Computed values

[HSE06+D3] 1T-TiS2 in P-3m1: calculated energy gap = 0.56 eV; vs experimental value: band gap 0.3 eV (CdI2 type, single crystal)
[r2SCANh] galena (PbS) in Fm-3m, #225: calculated energy gap = 1.07 eV; vs experimental value: band gap 0.41 eV (cubic, 298 K)
[r2SCAN+D3(BJ)-ATM] tetragonal Pd2AgAl in P4/mmm, #123: calculated energy gap = 0.00 eV
[r2SCAN meta-GGA] tetragonal HgGeBi2 in I-42d, #122: calculated energy gap = 0.00 eV
[HSE12s] tetragonal CeIrSi in I41md, #109: calculated energy gap = 0.00 eV
[r2SCAN meta-GGA] tetragonal Mn4BC in P4/mcc, #124, superlattice period 1 + 1: calculated energy gap = 0.00 eV
[HSE06 hybrid DFT] trigonal Ti6SnPb in P-3, #147, superlattice period 3 + 3: calculated energy gap = 0.00 eV
[HSE06 hybrid DFT] monoclinic Cu2GeS3: calculated energy gap = 1.20 eV; vs experimental value: band gap 1.59 eV (exciton photoluminescence)
[PBEsol+DMFT] CoSi in Pmmn: calculated energy gap = 0.00 eV
[r2SCAN meta-GGA] trigonal Ti4ZnGaN2 in P-3m1, #164, superlattice period 2 + 2: calculated energy gap = 0.00 eV
[DFT (PBEsol)] tetragonal HfTiFe8Zn2 in P-4m2, #115, superlattice period 1 + 1 (remark: doubtful): calculated energy gap = 0.00 eV
[HSE12s] cubic LiCoIrSi in F-43m, #216, superlattice period 1 + 1: calculated energy gap = 0.00 eV
[DFT-LDA] orthorhombic Sr2CdSi in Amm2, #38: calculated energy gap = 0.00 eV
[HSE06 hybrid DFT] Ag2ScAlO4 in P2/m, 1 + 1 superlattice: calculated energy gap = 3.00 eV
[HSE06 hybrid DFT] Hf3Ru2Ir in P4/mmm: calculated energy gap = 0.00 eV
[r2SCAN meta-GGA] hexagonal ScNbN2 in P63/mmc, #194 (remark: doubtful: the gap is so narrow that the bands may be crossed or inverted): calculated energy gap = 0.05 eV
[MS-PBEl] orthorhombic TaCu2Pd in Pmmn, #59: calculated energy gap = 0.00 eV
[HSE12] monoclinic MgPb2SnSe2S2 in Cm, #8, superlattice period 1 + 1: calculated energy gap = 0.96 eV
[M06-SX] trigonal ZrTaSeTe3 in P3m1, #156: calculated energy gap = 0.00 eV
[r2SCAN+D3(BJ)] trigonal ReMoS2SeTe in P3m1, #156, superlattice period 1 + 1: calculated energy gap = 0.00 eV
[rVV10] BSe, sheet, two layers, parallel, Se over Se: calculated energy gap = 2.42 eV
[SG4] tetragonal NbNi in P4/mmm, #123: calculated energy gap = 0.00 eV
[r2SCAN+rVV10] zinc-blende GaBi in F-43m, #216: calculated energy gap = 0.00 eV
[HSE06 hybrid DFT] D03 Fe3Ga in Fm-3m, #225: calculated energy gap = 0.00 eV